{"compound": "LaMnSbO6", "space_group": "P312", "system": "ε_biax = -3% in the (10-10) plane", "method": "HSE06", "lattice constant c [Å]": 5.059, "density [g/cm³]": 6.000, "mean distance to the nearest neighbour [Å]": 1.948, "shortest distance from La to its first shell of neighbours [Å]": 2.379, "longest distance from La to its first shell of neighbours [Å]": 2.445, "strain normal to the (10-10) plane [%]": 2.582}
{"compound": "hexagonal La2O3", "space_group": "P-3m1", "system": "+1.6% biaxial strain in the (10-10) plane", "method": "r²SCAN", "lattice constant c [Å]": 6.218, "density [g/cm³]": 6.514, "mean distance to the nearest neighbour [Å]": 2.422, "shortest distance from La to its first shell of neighbours [Å]": 2.364, "longest distance from La to its first shell of neighbours [Å]": 2.786, "strain normal to the (10-10) plane [%]": -1.759, "experimental value": "unstrained La2O3 (P-3m1): a = 3.938, c = 6.136 Å (298 K), density = 6.51 g/cm³ (approximate)"}
{"compound": "Ba4CoCuAg2N2", "space_group": "I4/mmm", "method": "r²SCAN", "remark": "doubtful: two programs disagree under PBEsol", "lattice constant c [Å]": 7.173}
{"compound": "TiVMo2O6", "space_group": "R3", "system": "+3.6% biaxial strain in the (0001) plane", "method": "r²SCAN", "remark": "doubtful: the cells may be in different spin or electronic states, so their differences needn't come from the stated change", "lattice constant c [Å]": 13.92, "density [g/cm³]": 5.902}
{"compound": "CuPt-ordered InGaP2", "space_group": "R3m", "system": "+3% biaxial strain in the (10-10) plane", "method": "r²SCAN", "lattice constant c [Å]": 20.35, "density [g/cm³]": 4.281, "mean distance to the nearest neighbour [Å]": 2.438, "shortest distance from In to its first shell of neighbours [Å]": 2.522, "longest distance from In to its first shell of neighbours [Å]": 2.613, "strain normal to the (10-10) plane [%]": -1.847}
{"compound": "ordered Cs0.5Rb0.5SbF4", "space_group": "C2", "method": "GGA-PBEsol", "remark": "doubtful", "lattice constant c [Å]": 7.838}
{"compound": "WSi", "space_group": "P4/nmm", "system": "uniaxial strain ∥ [100]: +1%", "method": "r²SCAN", "lattice constant c [Å]": 5.565, "density [g/cm³]": 12.53, "mean distance to the nearest neighbour [Å]": 2.572, "shortest distance from Si to its first shell of neighbours [Å]": 2.572, "longest distance from Si to its first shell of neighbours [Å]": 3.199, "mean transverse strain [%]": -0.295}
{"compound": "SrMgAsI", "space_group": "R-3m", "method": "r2SCAN+D3(BJ)", "remark": "doubtful", "lattice constant c [Å]": 44.09}
{"compound": "LiCuGa2Se4", "space_group": "I-4", "system": "uniaxial strain ∥ [110]: +0.75%", "method": "r²SCAN", "lattice constant c [Å]": 11.00, "density [g/cm³]": 4.851, "mean distance to the nearest neighbour [Å]": 2.432, "shortest distance from Ga to its first shell of neighbours [Å]": 2.419, "longest distance from Ga to its first shell of neighbours [Å]": 2.432, "mean transverse strain [%]": -0.211}
{"compound": "TaF4", "space_group": "I4/mmm", "method": "r2SCAN+D3(BJ)", "remark": "doubtful", "lattice constant c [Å]": 7.884}
{"compound": "NaCuHgSnSe4", "space_group": "I-4", "system": "ε_biax = -1.2% in the (110) plane", "method": "r²SCAN", "lattice constant c [Å]": 12.57, "density [g/cm³]": 5.537, "mean distance to the nearest neighbour [Å]": 2.515, "shortest distance from Hg to its first shell of neighbours [Å]": 2.681, "longest distance from Hg to its first shell of neighbours [Å]": 2.684, "strain normal to the (110) plane [%]": 1.123}
{"compound": "K2ZnGeCl6", "space_group": "R3", "method": "r²SCAN", "remark": "doubtful: two programs disagree under PBEsol", "lattice constant c [Å]": 21.11}
{"compound": "TlAsF4", "space_group": "C2", "method": "r²SCAN", "lattice constant c [Å]": 6.312, "density [g/cm³]": 5.257, "mean distance to the nearest neighbour [Å]": 1.988, "mean distance from As to its 4 nearest neighbours [Å]": 1.848}
{"compound": "PtNi", "space_group": "R-3m", "system": "ε_biax = -1% in the (11-20) plane", "method": "r²SCAN", "lattice constant c [Å]": 12.59, "density [g/cm³]": 15.94, "mean distance to the nearest neighbour [Å]": 2.604, "shortest distance from Ni to its first shell of neighbours [Å]": 2.604, "longest distance from Ni to its first shell of neighbours [Å]": 2.722, "strain normal to the (11-20) plane [%]": 0.829}
{"compound": "ZnN6", "space_group": "C2", "method": "r²SCAN", "remark": "doubtful: two programs disagree under PBEsol", "lattice constant c [Å]": 7.189}
{"compound": "MoMnFeAl", "space_group": "P4mm", "system": "ε_biax = +1.2% in the (100) plane", "method": "r²SCAN", "lattice constant c [Å]": 5.846, "density [g/cm³]": 7.685, "mean distance to the nearest neighbour [Å]": 2.515, "shortest distance from Al to its first shell of neighbours [Å]": 2.542, "longest distance from Al to its first shell of neighbours [Å]": 2.969, "strain normal to the (100) plane [%]": -0.790}
{"compound": "LaLuCu2O2Se2", "space_group": "P4mm", "system": "ε_biax = -2% in the (100) plane", "method": "r²SCAN", "lattice constant c [Å]": 8.598, "density [g/cm³]": 7.938, "mean distance to the nearest neighbour [Å]": 2.350, "shortest distance from Lu to its first shell of neighbours [Å]": 2.179, "longest distance from Lu to its first shell of neighbours [Å]": 2.222, "strain normal to the (100) plane [%]": 1.273}
{"compound": "Ga", "space_group": "P-1", "method": "GGA-PBEsol", "lattice constant c [Å]": 5.317, "density [g/cm³]": 6.468, "mean distance to the nearest neighbour [Å]": 2.672, "experimental value": "Ga (orthorhombic, Cmce): density = 5.903 g/cm³ (298 K)"}
{"compound": "Ca2SrZr2O7", "space_group": "I4/mmm", "method": "r²SCAN", "remark": "doubtful: two programs disagree under PBEsol", "lattice constant c [Å]": 20.22}
{"compound": "MgHgS2", "space_group": "P-4m2", "system": "-2% uniaxial strain along [100]", "method": "r²SCAN", "lattice constant c [Å]": 5.800, "density [g/cm³]": 4.974, "mean distance to the nearest neighbour [Å]": 2.473, "shortest distance from S to its first shell of neighbours [Å]": 2.441, "longest distance from S to its first shell of neighbours [Å]": 2.566, "mean transverse strain [%]": 0.747}
{"compound": "SiGe", "space_group": "P63mc", "system": "+1% biaxial strain in the (10-10) plane", "method": "HSE06", "lattice constant c [Å]": 12.99, "density [g/cm³]": 3.853, "mean distance to the nearest neighbour [Å]": 2.405, "shortest distance from Ge to its first shell of neighbours [Å]": 2.405, "longest distance from Ge to its first shell of neighbours [Å]": 2.439, "strain normal to the (10-10) plane [%]": -0.422}
{"compound": "ordered K0.5Li0.5CuBr2", "space_group": "I222", "method": "r²SCAN", "remark": "doubtful: two programs disagree under PBEsol", "lattice constant c [Å]": 8.381}
{"compound": "rhombohedral Ba2BiTaO6", "system": "ε_biax = +1% in the (10-10) plane", "method": "r²SCAN", "lattice constant c [Å]": 14.86, "density [g/cm³]": 7.966, "mean distance to the nearest neighbour [Å]": 2.176, "shortest distance from O to its first shell of neighbours [Å]": 1.995, "longest distance from O to its first shell of neighbours [Å]": 2.001, "strain normal to the (10-10) plane [%]": -1.490}
{"compound": "Ruddlesden-Popper Ba2ZrO4", "space_group": "I4/mmm", "system": "uniaxial strain ∥ [100]: -1%", "method": "r²SCAN", "lattice constant c [Å]": 13.51, "density [g/cm³]": 6.050, "mean distance to the nearest neighbour [Å]": 2.254, "longest distance from Ba to its first shell of neighbours [Å]": 2.958, "mean transverse strain [%]": 0.232, "experimental value": "unstrained Ba2ZrO4 (I4/mmm): a = 4.205, c = 13.587 Å (diffraction)"}
{"compound": "CaLa2Zn", "space_group": "P4/mmm", "system": "ε_biax = +1.6% in the (100) plane", "method": "r²SCAN", "lattice constant c [Å]": 9.239, "density [g/cm³]": 4.589, "mean distance to the nearest neighbour [Å]": 3.358, "shortest distance from Zn to its first shell of neighbours [Å]": 3.204, "longest distance from Zn to its first shell of neighbours [Å]": 3.204, "strain normal to the (100) plane [%]": -1.210}
{"compound": "RbAu3Si", "space_group": "R3m", "system": "ε_biax = +1.5% in the (11-20) plane", "method": "HSE06", "lattice constant c [Å]": 8.876, "density [g/cm³]": 9.705, "mean distance to the nearest neighbour [Å]": 2.642, "shortest distance from Si to its first shell of neighbours [Å]": 2.446, "longest distance from Si to its first shell of neighbours [Å]": 2.667, "strain normal to the (11-20) plane [%]": -1.254}
{"compound": "Ba2As", "space_group": "I4/mmm", "system": "-1.5% biaxial strain in the (100) plane", "method": "GGA-PBEsol", "lattice constant c [Å]": 17.53, "density [g/cm³]": 5.550, "mean distance to the nearest neighbour [Å]": 3.263, "shortest distance from Ba to its first shell of neighbours [Å]": 3.213, "longest distance from Ba to its first shell of neighbours [Å]": 3.578, "strain normal to the (100) plane [%]": 0.758, "experimental value": "unstrained Ba2As (I4/mmm): a = 5.13, c = 17.36 Å (diffraction)"}
{"compound": "CsLaTe2", "space_group": "R3m", "system": "uniaxial strain ∥ [11-20]: -2.4%", "method": "HSE06", "lattice constant c [Å]": 27.20, "density [g/cm³]": 5.055, "mean distance to the nearest neighbour [Å]": 3.385, "shortest distance from Cs to its first shell of neighbours [Å]": 3.819, "longest distance from Cs to its first shell of neighbours [Å]": 3.899, "mean transverse strain [%]": 0.635}
{"compound": "Au2SnSb", "space_group": "R-3m", "system": "ε_biax = -0.75% in the (11-20) plane", "method": "r²SCAN", "lattice constant c [Å]": 19.06, "density [g/cm³]": 11.48, "mean distance to the nearest neighbour [Å]": 2.825, "shortest distance from Sb to its first shell of neighbours [Å]": 2.830, "longest distance from Sb to its first shell of neighbours [Å]": 2.851, "strain normal to the (11-20) plane [%]": 0.892}
{"compound": "PdSnF6", "space_group": "R-3", "system": "ε_biax = +0.75% in the (0001) plane", "method": "r²SCAN", "lattice constant c [Å]": 14.51, "density [g/cm³]": 4.760, "mean distance to the nearest neighbour [Å]": 2.003, "shortest distance from Pd to its first shell of neighbours [Å]": 2.147, "longest distance from Pd to its first shell of neighbours [Å]": 2.147, "strain normal to the (0001) plane [%]": -0.438, "experimental value": "unstrained PdSnF6 (LiSbF6 type, R-3): c = 14.64 Å"}
{"compound": "BaCu3", "space_group": "R-3m", "method": "r²SCAN", "remark": "doubtful: two programs disagree under PBEsol", "lattice constant c [Å]": 16.46}
{"compound": "GeIn2S2Te2", "space_group": "R3m", "method": "rVV10", "remark": "doubtful", "lattice constant c [Å]": 39.50}